Computed values

* GeTl2S4 (C2/m): PET-MAD-S 1.6 (machine-learned potential) GH 17.34 GPa, Hill Young's modulus EH 44.95 GPa, polycrystalline Poisson's ratio ν (Hill average) 0.296, longitudinal acoustic velocity (polycrystalline average) 3.121 km/s, aggregate shear-wave velocity VS 1.678 km/s, θD from the mean sound velocity 194.8 K
* K₃Na₂AuO₂Te (P4̄m2): HISS computed Eg (direct) 3.200 eV, reciprocal of the direction-averaged inverse hole effective mass 0.909 m₀
* AgBSe₂ (I4̄2d): PBEsol+D3(BJ) computed electronic band gap 1.5 eV
* Ti5ZnSn2 (I4/mmm): PBEsol+DMFT largest screened d-shell local moment in the paramagnetic phase 0.261 Bohr magnetons, max. d-shell μ_inst 1.708 Bohr magnetons, mass enhancement m*/m 1.257
* CuSnOS (P4/nmm): TM average DOS within approximately ±0.2 eV of the Fermi level 0.400 states/eV per atom
* HfZr₂S₃Se₃ (R3), uniaxially strained by -1% along [112̄0]: r²SCAN+D3(BJ) reciprocal of the direction-averaged inverse hole effective mass 0.327 m₀, strain-induced change in total energy 0.991 meV per atom, axial stress under uniaxial loading (tensile positive) -1.263 GPa
* Sr₂PbO₄ (strontium orthoplumbate) (I4/mmm): SevenNet-0 (machine-learned potential) volume 17 Å3/atom [experiment: Sr2PbO4 (Pbam): volume = 15.47 Å³/atom (diffraction)]
* SrFeSn₃ (I4mm): PBEsol+SOC net spin moment 0.3 μB/atom
* HgSnS2 (Amm2): rev-vdW-DF2 volume 24 Å3/atom
* Ti₂IrPtNi₂Zn₂ (P4̄m2): r²SCAN average DOS within approximately ±0.2 eV of the Fermi level 0.574 states/eV per atom
* V₂Pt₂S₆TeSe (P1), AFM, alternating (001) planes: HSE06+D3(BJ) net spin moment 0.0 μB/atom
* Gd₂Zn₂Cu (C2/m): r²SCAN (remark: doubtful: it relaxed to a cell whose proportions differ from the given one's by over 8%) computed electronic band gap 0.0 eV
* GaAl₂N₂As (P3m1), -0.75% biaxial strain parallel to (101̄0): HSE06 computed electronic band gap 0.0 eV
* NpSbTe (P4/nmm): PET-OMat-S (machine-learned potential) elastic stiffness c44 32.08 GPa, polycrystalline Poisson's ratio ν (Hill average) 0.249, longitudinal acoustic velocity (polycrystalline average) 3.293 km/s, aggregate shear-wave velocity VS 1.903 km/s, θD from the mean sound velocity 206.2 K
* Fe5Co3PtNi (P4mm), -0.5% uniaxial strain along [110]: PBEsol lattice parameter along the a axis 2.680 Å, lattice constant c 15.91 Å, ρ_calc 10.31 g cm⁻³, mean nearest-neighbour distance 2.438 Å, distance from platinum to the closest atom in its first coordination shell 2.656 Å, largest Pt–ligand distance in the first coordination shell 2.680 Å
* TaIr₅ (C2/m): BLYP ΔHf -0.4 eV/atom
* V₃FeCP₂ (P6̄2m): PBE highest spin moment of any atom 0.000 Bohr magnetons
* CdHgSeTe (Pmm2): WC (remark: without LO-TO splitting) highest optical phonon frequency at Γ 180 1/cm
* SrLa2Pd9 (R-3m), at 12 GPa: PBEsol average DOS within approximately ±0.4 eV of the Fermi level 0.552 states/eV per atom
* Nb4AlC2 (R-3m): HSEsol volume 14 Å3/atom
* L12 Pt₃Ga, [110]–[001] shear strain: +2.25%: PET-OMat-S (machine-learned potential) strain-induced change in total energy 2.114 meV per atom, τ 1.965 GPa
* LiCuAg3Zn4 (Imm2), +1.5% biaxial strain in the (010) plane: r²SCAN largest Li–ligand distance in the first coordination shell 2.843 Å, (010) out-of-plane strain -1.104 %
* SrHgGeSe4 (Ama2), at 2 GPa: HLE16 reciprocal of the direction-averaged inverse hole effective mass 0.815 m₀
* K₂Li₄SbAs (Pmm2), ε_biax = +2.25% in the (001) plane, all other strains zero: HSE06 computed Eg (direct) 1.268 eV, strain-induced change in total energy 4.042 meV per atom, direction-averaged in-plane stress σip (positive for tension) 1.178 GPa